{"formula": "GeSb2SeTe3", "case": "two-dimensional (2D) nanosheet, +4% equibiaxial in-plane strain", "xc": "r2SCAN meta-GGA", "E_strained − E_unstrained [meV per atom]": 22.93, "mean in-plane 2D stress (positive = tensile) [N/m]": 4.137}
{"formula": "monoclinic ordered Cd0.6Zn0.4S0.6Se0.4", "sg": "Cm", "case": "+1.5% [001] uniaxial strain", "xc": "r2SCAN meta-GGA", "volume per atom [A^3/atom]": 24.3}
{"formula": "orthorhombic calcium vanadium oxide (Ca2V2O5)", "sg": "Pbam", "case": "+2.4% [100] uniaxial strain, lateral dimensions fixed", "xc": "DFT (PBE)", "remark": "not the ground state", "mean nearest-neighbour distance [Å]": 2.040, "shortest O–X distance (X in the first shell) [Å]": 1.937, "longest O–X distance (X = first-shell neighbor) [Å]": 1.976}
{"formula": "monoclinic ordered NiGe0.25Si0.75", "sg": "P2_1", "xc": "GFN1-xTB (tight binding)", "remark": "doubtful: it relaxed to a cell whose proportions differ from the given one's by over 8%", "bulk elastic modulus [GPa]": 89}
{"formula": "MgZnO2", "sg": "P3m1", "case": "+1.6% uniaxial strain along [0001], other dimensions held", "xc": "rigid-ion Morse (force field)", "E_strained − E_unstrained [meV per atom]": 1.422, "stress along the uniaxial loading direction (positive for tension) [GPa]": 2.397}
{"formula": "trigonal gallium aluminum nitride (Ga2AlN3)", "sg": "P3m1", "case": "P3m1-ordered, unlike-pair fraction 17%", "xc": "r2SCANh", "theoretical band gap E_g [eV]": 3.57, "experiment": "Ga2AlN3 (alloy, P63mc): band gap 4.09 eV (film, photoluminescence peak)"}
{"formula": "tetragonal barium iron hafnium oxide (BaFe2HfO6)", "sg": "P4/mmm", "xc": "HSE06 hybrid DFT", "maximum site-projected spin moment [μB]": 3.890}
{"formula": "rhombohedral BiI3", "sg": "R-3", "xc": "PET-OMat-S+D3(BJ) (machine-learned potential)", "ΔE_f [eV atom⁻¹]": -0.79, "experiment": "formation enthalpy -150.6 kJ/mol (trigonal, D0_5 type, 298.15 K)"}